At the PBEsol level, FeCo5Ga6 (space group Immm) shows a minimum optical phonon frequency ω_min at the Γ point (imaginary modes negative) of 117.0 cm^-1.

At the PBEsol level, KHBr2 (space group P63/mmc) shows a Debye temperature from elastic wave velocities of 90.10 K.

At the PET-OMAD-S (machine-learned potential) level, a substitutional scandium impurity at the calcium site (Sc_{Ca}) in CaTiNbIr2 (space group I-4m2) (1 out of 5) shows a substitution energy of 0.1 eV.

According to r2SCAN, a neutral tellurium-site vacancy (v_{Te}) (site 7 of 10) in HfVPd3Te10 (space group P1) (30-atom supercell, referenced to the pure elements) (remark: doubtful: it includes the strain energy of another functional's geometry) has a formation enthalpy of 1.1 eV.

According to HSE06, the (100) surface plane of MoB-type WB (6.2-Å-thick slab) has a density of states within about 0.2 eV of the Fermi energy of 0.355 states/eV per atom.

At the PBEsol+DMFT level, Fe3PtNi3 (space group I4mm) shows a largest persistent d-electron local moment in the paramagnet of 2.361 μ_B and a max. instantaneous d moment of 2.674 μ_B.

At the HSE06 level, the (11-20) surface of In3Al2P4Sb (space group R3m) (8.3 Å film) shows a calculated minimum vertical band gap of 1.987 eV.

At the HSE06 level, the (010) surface plane of PtGeSb (space group P21/c) (6.4-Å-thick slab) shows a calculated minimum vertical band gap of 0.658 eV.

At the PBEsol level, PbGeTeO6 (space group P312) shows a formation enthalpy of -1.4 eV atom⁻¹.

At the WC level, the (11-20) surface plane of BaHfAu2Ga2 (space group P-6m2) (6.7-Å-thick slab) shows a calculated energy band gap of 0.0 eV.

According to PBEsol, the (110) surface of Ru4RhPt3 (space group P4mm) (3.8 Å film) has a density of states within about 0.2 eV of the Fermi energy of 1.573 states/eV per atom.

According to PBEsol, the (110) surface plane of MnNiSn (space group F-43m) (6.1-Å-thick slab) has a total magnetic moment per atom of 1.4 μB per atom.

At the rev-vdW-DF2 level, HfS3 (space group P21/m) shows a calculated largest eigenvalue gap in the neighborhood of the Fermi level of 1.172 eV and a calculated HOMO-LUMO gap of 1.172 eV. When it is measured, the band gap is 2.45 eV (monoclinic P2_1/m, single crystal, UV-VIS absorption).

According to r2SCAN, ordered Ga0.75Al0.25P (space group P-1) has a calculated largest eigenvalue gap in the neighborhood of the Fermi level of 0.921 eV and a calculated HOMO-LUMO gap of 0.921 eV.

At the r2SCAN level, Al3B3N3SbP2 (space group P31m) shows an electron effective mass m* of 0.28 m0.

According to r2SCAN, the (100) surface plane of LaNiGa3 (space group I-4m2) (6.3-Å-thick slab) (remark: doubtful) has a density of states within about 0.2 eV of the Fermi energy of 0.557 states/eV per atom.